First-principles data

## trigonal Co3Al2Si (cobalt aluminum silicide) (P-3m1)
r²SCAN results
volume: 11.0 Å³ per atom

## Y2Ni4ZnSi3 (P-4m2)
r²SCAN results
volume: 14.9 Å³ per atom

## V8O15 (P-1)
r2SCAN+U results
volume: 10.1 Å³ per atom
experiment: volume 9.90 Å³/atom (diffraction)

## ilmenite CdTiO3 (R-3)
HSE06 results
volume: 11.8 Å³ per atom
experiment: volume 11.85 Å³/atom (diffraction)

## orthorhombic LuPtSi2 (lutetium platinum silicide) (Cmcm)
r²SCAN results
volume: 17.4 Å³ per atom

## As3Te2S (P-3m1)
vdW-DF-cx results
volume: 24.1 Å³ per atom

## orthorhombic Hg2ZnSe3 (mercury zinc selenide) (Imm2)
r²SCAN results
volume: 27.0 Å³ per atom

## wolframite-type manganese(II) molybdate
r2SCAN+U+rVV10 results
volume: 11.3 Å³ per atom
experiment: MnMoO4 (C2/m): volume 14.23 Å³/atom (diffraction)

## La2Cu5Ge3 (P4mm)
r²SCAN results
volume: 17.9 Å³ per atom

## monoclinic CaGe4O9 (C2)
r²SCAN results
volume: 12.2 Å³ per atom

## tetragonal MgP4Si2Zn (I-4)
r2SCAN+rVV10 results
volume: 19.8 Å³ per atom

## orthorhombic Hf3TiO8 (hafnium titanium oxide) (Fmm2)
r²SCAN results
volume: 10.9 Å³ per atom

## tetragonal Ga4Sb2SeSn (I-42m)
r2SCAN+rVV10 results
volume: 27.5 Å³ per atom

## orthorhombic AlPSeZn (Pca2_1)
r2SCAN+rVV10 results
volume: 21.4 Å³ per atom

## orthorhombic La2NiSb (lanthanum nickel antimonide) (Pnma)
r²SCAN results
volume: 28.1 Å³ per atom

## monoclinic germanium monophosphide (C2/m)
r2SCAN+D4 results
volume: 21.5 Å³ per atom
experiment: volume 20.75 Å³/atom (90 K, diffraction)

## monoclinic Ba2SnTe3 (barium tin telluride) (C2/c)
r2SCAN+rVV10 results
volume: 40.2 Å³ per atom

## triclinic CaGe2O5
r²SCAN results
volume: 11.4 Å³ per atom
experiment: volume 11.35 Å³/atom (diffraction)

## monoclinic Fe7O16Si4 (P2_1/c)
r2SCAN+U results
volume: 11.0 Å³ per atom

## Sc2W3O12 (Pbcn)
r²SCAN results
volume: 18.4 Å³ per atom
experiment: volume 18.15 Å³/atom (350 K, diffraction)

## Ag3Cd2 (Fdd2)
r²SCAN results
volume: 18.5 Å³ per atom

## tetragonal silicon(IV) selenide (SiSe2) (I-42d)
r²SCAN results
volume: 26.5 Å³ per atom
experiment: SiSe2 (Ibam): volume 28.25 Å³/atom (diffraction)

## monoclinic AsPSiZn (Cc)
r2SCAN+rVV10 results
volume: 20.0 Å³ per atom

## monoclinic RbNaCd3O4 (rubidium sodium cadmium oxide) (Cm)
r²SCAN results
volume: 17.0 Å³ per atom

## P (P-1)
HSE06+D3 results
volume: 23.0 Å³ per atom
experiment: volume 26.47 Å³/atom (158 K, diffraction)

## monoclinic AsS3Tl3 (Cm)
r2SCAN+rVV10 results
volume: 28.8 Å³ per atom
experiment: AsS3Tl3 (R3m): volume 26.41 Å³/atom (diffraction)

## MnNiAs (P-62m)
r²SCAN results
volume: 13.7 Å³ per atom

## rhombohedral B2O6SnTi (R-3)
HSE06 results
volume: 11.2 Å³ per atom

## cubic Ca3ZnS4 (calcium zinc sulfide) (P-43m)
r²SCAN results
volume: 27.8 Å³ per atom

## tetragonal CuMg3O4 (copper magnesium oxide) (I4/mmm)
r²SCAN results
volume: 9.3 Å³ per atom

## tetragonal La-Sn compound La11Sn10 (I4/mmm)
r²SCAN results
volume: 32.8 Å³ per atom

## Bi2CuSe3Cl (C2/m)
r2SCAN+rVV10 results
volume: 26.4 Å³ per atom